Simulation summary

| crystal | space group | lab value | theory | result |
|---|---|---|---|---|
| NdRhIn₂ | Cmcm, orthorhombic | - | r2SCAN, quasi-harmonic to first order | direction-averaged linear expansion coefficient αL(300 K) computed with the r2SCAN functional 13.0 ppm/K; mean linear CTE (300–1000 K, r2SCAN) 13.3 ppm/K; thermodynamic Gruneisen parameter γth at T = 300 K from the r2SCAN meta-GGA 1.88; constant-volume thermal pressure coefficient at 300 K from the r2SCAN functional 3.41 MPa/K; linear thermal expansion coefficient along the a axis at 300 K (r2SCAN) 6.7 ppm/K; coefficient of thermal expansion αb in the b direction at 300 K calculated with r2SCAN 15.6 ppm/K |
| barium copper sulfide fluoride (BaCuSF) | P4/nmm, tetragonal | - | r2SCAN, quasi-harmonic to first order | direction-averaged linear expansion coefficient αL(300 K) computed with the r2SCAN functional 23.4 ppm/K; thermodynamic Gruneisen parameter γth at T = 300 K from the r2SCAN meta-GGA 2.23; constant-volume thermal pressure coefficient at 300 K from the r2SCAN functional 4.55 MPa/K; linear thermal expansion coefficient along the a axis at 300 K (r2SCAN) 29.3 ppm/K; coefficient of thermal expansion αb in the b direction at 300 K calculated with r2SCAN 29.3 ppm/K; αc (300 K, r²SCAN) 11.6 ppm/K |
| LiAg₃O₂ | Ibam, orthorhombic | - | r2SCAN, quasi-harmonic to first order | direction-averaged linear expansion coefficient αL(300 K) computed with the r2SCAN functional 14.1 ppm/K; mean linear CTE (300–1000 K, r2SCAN) 15.8 ppm/K; thermodynamic Gruneisen parameter γth at T = 300 K from the r2SCAN meta-GGA 1.26; constant-volume thermal pressure coefficient at 300 K from the r2SCAN functional 3.21 MPa/K |
| bcc elemental iron | - | linear thermal expansion coefficient 11.8 10⁻⁶/K (bcc, 293 to 313 K), Grüneisen parameter 1.67 (bcc, 293 K) | r2SCAN, quasi-harmonic to first order | direction-averaged linear expansion coefficient αL(300 K) computed with the r2SCAN functional 11.9 ppm/K; mean linear CTE (300–1000 K, r2SCAN) 12.8 ppm/K; thermodynamic Gruneisen parameter γth at T = 300 K from the r2SCAN meta-GGA 1.88; constant-volume thermal pressure coefficient at 300 K from the r2SCAN functional 6.13 MPa/K |
| orthorhombic perovskite scandium orthoaluminate | - | linear thermal expansion coefficient 9 10⁻⁶/K (283 to 1373 K, high-temperature X-ray powder diffraction) | r2SCAN, quasi-harmonic to first order | direction-averaged linear expansion coefficient αL(300 K) computed with the r2SCAN functional 7.2 ppm/K; mean linear CTE (300–1000 K, r2SCAN) 9.1 ppm/K; thermodynamic Gruneisen parameter γth at T = 300 K from the r2SCAN meta-GGA 1.53; constant-volume thermal pressure coefficient at 300 K from the r2SCAN functional 4.74 MPa/K |
| MoRhP | Pnma | - | r2SCAN, quasi-harmonic to first order | direction-averaged linear expansion coefficient αL(300 K) computed with the r2SCAN functional 6.9 ppm/K; mean linear CTE (300–1000 K, r2SCAN) 7.4 ppm/K; thermodynamic Gruneisen parameter γth at T = 300 K from the r2SCAN meta-GGA 1.88; constant-volume thermal pressure coefficient at 300 K from the r2SCAN functional 5.12 MPa/K |